Calculated properties

Formula, Space group, Case, Theory, Remark, Formation energy [eV/atom], measured
In8 S1 Se5 Te2, Pm, "sheet, 1 layer", PBEsol+D3(BJ), doubtful: it includes the strain energy of another functional's geometry, -0.31, -
Hf1 S2 Se2 Sn1, Pm, -, optB88-vdW, -, -0.97, -
Nb1 O8 Sc1 Ta1 Y1, P2, -, GGA-PBEsol, -, -3.27, -
LaY5Al2O12, Cm, -, SevenNet-0 (machine-learned potential), -, -3.44, -
BaSrCl4, P4/mmm, -, PBEsol+D3, -, -2.83, -
Al4 As5 Ga1, I-4, -, GGA-PBE, doubtful: it includes the strain energy of another functional's geometry, -0.45, -
W2HfMoSe8, P1, -, PET-OMat-S (machine-learned potential), doubtful: it includes the strain energy of another functional's geometry, -0.67, -
Al1 Ga2 N4 Sc1, P2/m, -, GGA-PBEsol, -, -0.90, -
Ge4 Si1 Sn1, P3m1, -, PET-OMat-S+D3(BJ) (machine-learned potential), -, 0.06, -
Mg2Si2As3P, C2, -, GGA-PBEsol, -, -0.32, -
Al2 Ga1 O12 Tl3 Zn3, Cm, -, WC, doubtful: it includes the strain energy of another functional's geometry, -1.74, -
M-YTaO4, C2/c, -, SevenNet-l3i5+D3(BJ) (machine-learned potential), -, -3.31, "formation enthalpy -2067 kJ/mol (powder, 298 K, oxide melt solution calorimetry)"
alpha-quartz SiO2, P3121, -, GGA-PBEsol, -, -2.88, "formation enthalpy -910.9 kJ/mol, or -3.147 eV/atom (low quartz (α-quartz), 298 K)"
Sn1 Te4 Zr1, P2/m, -, PET-OMat-S (machine-learned potential), doubtful: it includes the strain energy of another functional's geometry, -0.46, -
Al1 N4 Sc3, C2/m, -, GGA-PBEsol, -, -1.81, -
Ag1 Al2 Ga4 Hf4 Zn1, P-1, -, revTPSS, doubtful: it includes the strain energy of another functional's geometry, -0.45, -
Pt1 Se4 Sn1, C2/m, -, GGA-PBEsol, doubtful: it includes the strain energy of another functional's geometry, -0.38, -
CsK3Se6, Cm, -, PET-MAD-S 1.6 (machine-learned potential), -, -0.97, -
O4 Si1 Sn1, Pc, -, r²SCAN, -, -2.21, -
Sn3Si5, P-43m, -, GGA-PBEsol, -, 0.13, -
Al3 As4 In2 Sb1, Cm, -, PET-OMAD-S (machine-learned potential), -, -0.27, -
Cd1 Cu2 S4 Ti1, I-42m, -, PET-OMat-S (machine-learned potential), -, -0.71, -
Si1 Ti1, Cmmm, -, r²SCAN, doubtful: it includes the strain energy of another functional's geometry, -0.53, "Si1 Ti1 (Pnma): formation enthalpy -39.2 kcal/mol, or -0.85 eV/atom (298 K)"
Ge1 O8 Si1 Sn1 Zr1, P-1, -, GGA-PBEsol, -, -2.34, -
C1 Hf2 N2 Zr1, Imm2, -, GGA-PBEsol, -, -1.70, -
chalcopyrite CdSnAs2, I-42d, -, PBE+D3, -, -0.15, formation enthalpy -60.7 kJ/mol
Ag1 In1 Te2, R3m, -, GGA-PBEsol, -, -0.04, "Ag1 In1 Te2 (I-42d): formation enthalpy -115 kJ/mol (at 298 K, by electromotive force measurements)"
Al2 Cu1 Ni1, P4/mmm, -, GGA-PBE, doubtful: it includes the strain energy of another functional's geometry, -0.44, -
Hf3 S5 Se1, Cm, "sheet, 1 layer", optB88-vdW, doubtful: it includes the strain energy of another functional's geometry, -1.68, -
In2AlAs3, Pm, -, revPBE+D3(BJ), doubtful: it includes the strain energy of another functional's geometry, -0.20, -
Ba1 Ca1 Li2 Zn2, Amm2, -, WC, doubtful: it includes the strain energy of another functional's geometry, -0.09, -
rhombohedral KNbO3, R3m, -, GGA-PBE, -, -2.53, "KNbO3 (orthorhombic perovskite, Amm2): formation enthalpy -1336 kJ/mol (powder, 298 K, oxide melt solution calorimetry with thermochemical cycle)"